Computed values

Formula	Space group	Case	Method	Result
monoclinic Ca2(BF4)F3	C2/m	-	a calculation of Ce³⁺'s light (PBEsol ΔSCF and a learned potential's force constants)	linewidth of each of the two Ce(III) emission sub-bands at 300 K 208 meV
cubic barium lanthanum oxide (BaLa2O4)	Fd-3m	-	PBE	enthalpy of formation -3.2 eV/atom
hexagonal titanium molybdenum nitride (TiMoN2)	P6_3/mmc	(10-10) slab	r2SCAN	work function 3.7 eV
orthorhombic Sm-Ru-Be compound SmRu2Be2	Fddd	no spin	r2SCAN	enthalpy of formation -0.1 eV/atom